Computed values

Within TASK, ordered MgGe0.5Si0.5N2 (I-4, tetragonal) (under 5 GPa) is found to have a theoretical min. direct gap of 5.014 eV. In experiments on SiO2 (P42/mnm), the optical gap is 8.75 eV (single crystal, 290 K, optical absorption threshold). Within HSE06@PBE, high tridymite (silica) is found to have a theoretical min. direct gap of 7.138 eV. Experimentally, C (Fd-3m) has a smallest direct gap of 7.3 eV (diamond, 298 K). Within HSE06, diamond (carbon) is found to have a theoretical min. direct gap of 7.077 eV. HfSiC2 (P3m1) was studied in r2SCAN, where its theoretical min. direct gap equals 0.957 eV. Within PBE, cesium copper tribromide (C222_1, orthorhombic) is found to have a theoretical min. direct gap of 0.420 eV. Within PBE, ordered InGa0.5Al0.5O3 (Cm, monoclinic) ((100) biaxial strain, ε_∥ = +1%, ε_⊥ = 0) is found to have a theoretical min. direct gap of 1.602 eV. Within HSE06, Ge2BiSbTe5 (Cm, monoclinic) (-1.5% (001) biaxial strain) is found to have a theoretical min. direct gap of 0.442 eV. ordered Cd0.5Zn0.5Te (P3m1, trigonal) (-1% (0001) biaxial strain) was studied in PBE, where its theoretical min. direct gap equals 0.664 eV. YSc4AlN6 (Cm, monoclinic) was studied in HSE06, where its theoretical min. direct gap equals 1.253 eV. ordered MoS1.75Se0.25 (P3m1, trigonal) (under 1 GPa) was studied in PBE+D3(BJ), where its theoretical min. direct gap equals 1.297 eV. NaLiNb2O6 (R3) (+0.75% shear strain between [0001] and [11-20]) was studied in PBEsol, where its theoretical min. direct gap equals 3.124 eV. YScAlN3 (P3m1, trigonal) was studied in optB88-vdW, where its theoretical min. direct gap equals 1.548 eV. Experimentally, Ba0.5Sr0.5TiO3 (alloy, Pm-3m) has a smallest direct gap of 3.96 eV (film, optical transmittance). ordered Ba0.5Sr0.5TiO3 (Cm, monoclinic) was studied in GW (G0W0 from PBE), where its theoretical min. direct gap equals 4.233 eV. Within HSE06, orthorhombic zinc monoantimonide (uniaxial strain ∥ [100]: -1%) is found to have a theoretical min. direct gap of 1.001 eV. Within HSE06@PBE, ordered Ge1.5Si1.5N4 (P-6, hexagonal) (+0.8% (0001) biaxial strain) is found to have a theoretical min. direct gap of 4.583 eV. Experimentally, unstrained ZnGeN2 (beta-NaFeO2-type orthorhombic, Pna21) has a band gap of 3.4 eV (powder, UV-vis diffuse reflectance). Within HSE06, zinc germanium nitride (P3m1, trigonal) (+2.25% (0001) biaxial strain) is found to have a theoretical min. direct gap of 0.287 eV. Experimentally, unstrained NiF2 (P42/mnm) has a band gap of 9.0 eV. rutile nickel fluoride (P4_2/mnm, tetragonal) (+0.8% (001) biaxial strain) was studied in PBEsol, where its theoretical min. direct gap equals 1.126 eV. Within GW (G0W0 from PBE), ordered PbZr0.5Hf0.5O3 (R3m, rhombohedral) is found to have a theoretical min. direct gap of 3.637 eV. hexagonal lithium phosphide (+1% (0001) biaxial strain) was studied in GW (G0W0 from PBEsol), where its theoretical min. direct gap equals 2.954 eV. Within HSE06@PBE, ordered CaW0.5Mo0.5O4 (C2, monoclinic) (+1% (010) biaxial strain) is found to have a theoretical min. direct gap of 5.119 eV. As measured, HfO2 (phase not stated) has a smallest direct gap of 5.9 eV. Within HSE06, anatase hafnium oxide is found to have a theoretical min. direct gap of 6.312 eV. PtPdF8 (C2) was studied in HSE06@PBE, where its theoretical min. direct gap equals 2.440 eV. In experiments on RuSi (P213), the band gap is 0.31 eV (activated resistivity). Within revPBE, FeSi-type ruthenium monosilicide (P2_13, cubic) is found to have a theoretical min. direct gap of 0.337 eV. Experimentally, Si (Fd-3m) has a smallest direct gap of 3.29 eV (single crystal, 300 K, low-field Schottky-barrier electroreflectance). Within HSE03, silicon-XII (remark: doubtful: the gap is so narrow that the bands may be crossed or inverted) is found to have a theoretical min. direct gap of 1.361 eV.